Calculated properties

crystal, space group, case, theory, result, lab value
Y9HgTaMo5O32, P2, temperature: 300, r2SCAN meta-GGA, "r2SCAN Boltzmann-transport lattice thermal conductivity κl along the best-conducting direction at 300 K 1.84 W/(m K); isotope-pure κph at T = 300 K, averaged over directions (BTE, r2SCAN) 1.51 W/(m K); 4-phonon to total scattering rate ratio for heat-carrying modes (phonon BTE, r2SCAN, 300 K) 11.8 %; phonon mean free path at 50% cumulative lattice thermal conductivity at 300 K (BTE, r2SCAN) 9.0 nm; lattice contribution to the thermal conductivity along a at 300 K (Boltzmann transport, r2SCAN functional) 1.58 W/(m K); b-axis lattice thermal conductivity at 300 K from the Boltzmann transport equation with r2SCAN 1.24 W/(m K)", -
cubic Mg3N2, -, wavelength: 589, "HSE06 with independent particles, at long wavelengths", "zero-frequency refractive index n(0) from HSE06 bands in the IPA 2.10; static birefringence Δn (HSE06, IPA) 0.000", "Mg3N2 (Ia-3): refractive index 2.3 (film, at 886 nm, spectroscopic ellipsometry)"
sodium copper aluminum telluride (NaCuAl2Te4), C2/m, -, r2SCAN meta-GGA, mean atomic volume 30.9 Å3/atom, -
B4O3N2, P1, -, HSE06 hybrid DFT, calculated band gap 6.05 eV, -